Calculated properties

Task: estimate the DFT (PBE) result for the (110) surface of TiNiCu in I4mm (4.4 Å film).
Answer: mean nearest-neighbour distance 2.390 Å, geometric slab thickness excluding atomic radii 2.210 Å and minimum atomic pair distance r_min 2.351 Å

Task: estimate the PBE+D3(BJ) result for an In dopant on a W site (InW) (site 2 of 2) in MoW2NbSe8 in P3m1 (1-in-8 replacement).
Answer: near-Fermi-level density of states (DOS, window half-width ≈ 0.4 eV) 0.368 states/eV per atom

Task: estimate the PBE+D3(BJ) result for LiAgS (1 0 0) in Cmcm (t_film = 6.8 Å).
Answer: VBM depth below vacuum 4.90 eV

Task: estimate the optB88-vdW result for quartz-type germanium(IV) oxide (0001) (t_film = 5.7 Å).
Answer: VBM depth below vacuum 8.42 eV

Q: What does MACE-MPA-0 (machine-learned potential) give for a neutral Ga vacancy in α-Ga2O3 in R-3c (40-atom cell, Ga-rich)?
A: The formation enthalpy is 9.04 eV.

Task: estimate the DFT (PBEsol) result for the (010) surface of CoPtGeSi in Pmc21 (6.0 Å film).
Answer: E_vac − EF 4.67 eV

Task: estimate the DFT (PBEsol) result for Bi substituting for Cd (site 2 of 2) in CdHgS2 in Cm (12.5% Bi).
Answer: lattice constant a 15.46 Å, b lattice parameter 4.181 Å, unit-cell edge length c 7.213 Å, average distance from the dopant site to its 4 nearest neighbors 2.709 Å and change in cell volume per atom 2.612 %

Q: What does WC give for the (10-10) face of tungsten monophosphide (WP) in P6_3mc (t_film = 5.2 Å)?
A: The near-Fermi-level density of states (DOS, window half-width ≈ 0.4 eV) is 0.575 states/eV per atom.

Task: estimate the PET-OMat-S (machine-learned potential) result for a neutral Ag-site vacancy (VAg) in rocksalt silver monochloride (Ag-rich limit, 32-atom supercell).
Answer: formation enthalpy 0.08 eV

Task: estimate the DFT (PBEsol) result for NbSiC2 (11-20) in R3m (t_film = 8.0 Å).
Answer: E_vac − EF 4.04 eV

Q: What does PBE0@PBE give for 2H-stannic sulfide in P-3m1?
A: The calculated VBM–CBM gap is 2.57 eV.
When it is measured, the band gap is 2.28 eV (single crystal, XPS and inverse photoemission).

Q: What does DFT (PBE) give for VTaO5 (0 1 0) in P2_1/m (t_film = 7.5 Å)?
A: The electron affinity (EA) is 4.97 eV.

Task: estimate the DFT (PBEsol) result for wurtzite gallium monoarsenide (10-10) (t_film = 6.9 Å).
Answer: surface formation energy 0.60 J m-2
Experiment gives GaAs (F-43m) a surface energy of 0.76 J/m² ((110) face, fracture surface energy).

Q: What does vdW-DF-C09 give for WTiO5 (1 0 0) in Pmn2_1 (t_film = 7.6 Å)?
A: The electron affinity (EA) is 4.70 eV.

Q: What does PET-OMat-S (machine-learned potential) give for CoFe2Mn in Cmmm (remark: without LO-TO splitting)?
A: The maximum zone-center phonon frequency (no LO-TO splitting) is 295 cm⁻¹.

Task: estimate the HSE06@PBE result for an atomically thin sheet of Sn3GeSe8 in P2/m (number of layers: 1).
Answer: electron affinity (EA) 5.23 eV